Calculated properties

Zr2MoC3 (space group P63/mmc) by r2SCAN → volume 11.9 Å³/atom
tetragonal BGe2O6Tl (space group No. 88) by r2SCAN → volume 14.0 Å³/atom
rhombohedral niobium mononitride (space group No. 166) by PBEsol → volume 10.5 Å³/atom; vs measured: NbN (Fm-3m): volume 10.57 Å³/atom (diffraction)
AuScTe2 (space group P-3m1) by r²SCAN+rVV10 → volume 25.5 Å³/atom
orthorhombic HfLa2O7Ti (space group No. 46) by r2SCAN → volume 13.6 Å³/atom
hexagonal GaMg6Zn3 (space group No. 186) by r2SCAN → volume 19.1 Å³/atom
orthorhombic CuSe3TlZr (space group No. 63) by r2SCAN → volume 24.1 Å³/atom
rhombohedral AsBr2Hf4N4 (space group No. 166) by r²SCAN+rVV10 → volume 16.8 Å³/atom